DFT results

LaMn2Ge2 [I4/mmm] by r2SCAN+rVV10 => largest atom-resolved magnetic moment 3.67 Bohr magnetons, magnetization 0.00 T, magnitude of the spin polarization at the Fermi level 0.0 %, energy of the lowest non-ferromagnetic order relative to the ferromagnetic state -108 meV per magnetic atom [measured: ordered moment = 3 μB (for Mn, 2 K, neutron diffraction), saturation moment per atom = 0.624 μB (single crystal, 10 K, SQUID magnetometry)]
Fe2MnGe [Fm-3m] by r²SCAN => average volume per atom 12.1 Å³/atom
Cs3BiF6 [P21/c] by HSE => calculated band-gap energy 6.31 eV
Mn2BeB2 [Immm] by r²SCAN => density ρ 5.82 g cm⁻³, energy above the lowest-energy combination of other phases 8 meV/atom, E_coh per atom 4.92 eV per atom, DOS at the Fermi level 0.24 per eV per atom
YOF [Imma] by r²SCAN => density ρ 3.89 g cm⁻³, E_coh per atom 6.59 eV per atom [measured: YOF (phase not stated): density = 5.18 g/cm³]
Li4PrZnSb3 [R3m] by r2SCAN+rVV10 (remark: 4f levels left out) => calculated band-gap energy 0.06 eV
Zr2RhIn8 [P4/mmm] by r²SCAN => ΔE_f -0.35 eV per atom
BaTh2SeS4 [I4/mcm] by r²SCAN => calculated minimum direct band gap 1.44 eV